| formula | symmetry | case | functional | remark | result | experiment |
|---|---|---|---|---|---|---|
| MoS2 | - | isolated sheet, two layers, parallel, S over S | PBE+D3(BJ) | - | theoretical minimum vertical band gap 1.752 eV | - |
| SnMoNi6 | P21/m, #11 | 2 + 2 superlattice | PET-OMat-S (machine-learned potential) | - | ΔEf -0.13 eV atom⁻¹ | - |
| IrNiPtCu3 | P3m1 | 1 + 1 superlattice | r²SCAN | - | magnetic moment 0.21 Bohr magnetons per atom | - |
| PtPdGe2 | Pmn21, #31 | - | SevenNet-l3i5 (machine-learned potential) | - | ΔEf -0.48 eV atom⁻¹ | - |
| K2TaNbO6 | Pmm2, #25 | 2 + 2 superlattice | GGA-PBE | - | density ρ 5.619 g/cm^3; average distance from each atom to its closest neighbor 2.103 Å; length of lattice vector a 4.007 Å; lattice parameter b 5.740 Å; cell parameter along the c axis 11.51 Å; avg. distance from Nb to its 6 NNs 2.027 Å | - |
| YLuO3 | P3m1 | 3 + 3 superlattice | MACE-MPA-0 (machine-learned potential) | - | ΔEf -3.70 eV atom⁻¹ | - |
| La2ScAlO6 | P4/mmm | 2 + 2 superlattice | HSEsol | - | theoretical energy band gap 4.25 eV | - |
| SnS2 | - | sheet, two layers, parallel, S over Sn | rVV10 | - | valence band maximum below the vacuum level 6.84 eV | - |
| Ag | Fm-3m | - | GGA-PBEsol | doubtful | average distance from each atom to its closest neighbor 2.865 Å | - |
| HfZrCl8 | P2, #3 | 1 + 1 superlattice | r²SCAN+D3(BJ) | - | avg. distance from Zr to its 6 NNs 2.498 Å; avg. distance from Hf to its 6 NNs 2.468 Å | - |
| Ag2O | Fm-3m | - | GGA-PBEsol | - | theoretical energy band gap 0.00 eV | Ag2O (Pn-3m): band gap = 1.2 eV |
| WMoS4 | P-6m2, #187 | - | B3LYP | - | theoretical energy band gap 1.83 eV | WMoS4 (alloy, P63/mmc): band gap = 1.4 eV (photoluminescence at ambient conditions) |
| TaSe2 | - | isolated sheet | DFT-LDA | - | electronic DOS in a window of about ±0.2 eV centered on the Fermi energy 0.815 states/eV per atom | - |
| InSe | - | isolated sheet, two layers, turned 180°, Se over Se | HSE | - | valence band maximum below the vacuum level 6.23 eV | - |
| Hf2CoP | P21/m, #11 | - | MACE-MPA-0 (machine-learned potential) | - | ΔEf -0.94 eV atom⁻¹ | - |
| AlAg | Pbcm, #57 | 2 + 2 superlattice | PET-MAD-S 1.6 (machine-learned potential) | - | volume per atom 16.4 Å³/atom | AlAg (R-3m): volume = 17.18 Å³/atom (diffraction) |